Calculated properties

At the HSE06 level, TiO$_2$ (anatase) (-2.25% uniaxial strain parallel to [001]) shows a calculated energy band gap of 3.43 eV. In experiments on unstrained TiO2 (anatase, I41/amd), the band gap is 3.2 eV.
According to PW91, Pt3PdGe2Si2 (space group Pm) (at 4 GPa) has a calculated energy band gap of 0.00 eV.
At the HSE06 level, an isolated sheet of Cd₂AsBr shows a calculated energy band gap of 0.63 eV.
At the HSE06 level, TiSi (space group F$\bar{4}$3m) (remark: doubtful: the step to a band edge, which was taken from another method's bands, may not hold here) shows a calculated energy band gap of 0.60 eV. Experiment gives TiSi (Pnma) a band gap of 0 eV (metallic, no gap).
At the r2SCAN level, A15 Cr$_3$Si (+2% biaxial (110) strain at constant perpendicular cell length) shows a calculated energy band gap of 0.00 eV. Experimentally, unstrained Cr3Si (A15, Pm-3n) has a band gap of 0 eV (metallic, no gap).
At the PBE level, SbInNi$_2$O$_6$ (space group R3) ((0001) in-plane biaxial strain of +1%) shows a calculated energy band gap of 0.20 eV.
At the PBE0 level, cubic CsPbBr3 (space group Pm-3m) shows a calculated energy band gap of 2.99 eV.
At the LDA level, Zn$_5$S$_2$Se$_2$Te (space group I$\bar{4}$m2) (+2% uniaxial strain parallel to [001]) shows a calculated energy band gap of 0.99 eV.
According to PBE, SiSe$_2$ (space group I$\bar{4}$2d) has a calculated energy band gap of 2.22 eV. In the lab, SiSe2 (phase not stated) shows a band gap of 2.4 eV.
At the PBE level, Ga$_6$N$_5$P (space group Cm) (+3% biaxial (001) strain at constant perpendicular cell length) shows a calculated energy band gap of 0.00 eV.
According to r2SCAN, a 2D form of InS (uniaxial strain ε$_{yy}$ = +1.5%, y in-plane and ⊥ shortest lattice vector) has a calculated energy band gap of 1.98 eV.
According to LDA+U, grattarolaite (Fe$_3$PO$_7$) (remark: not the ground state) has a calculated energy band gap of 1.64 eV.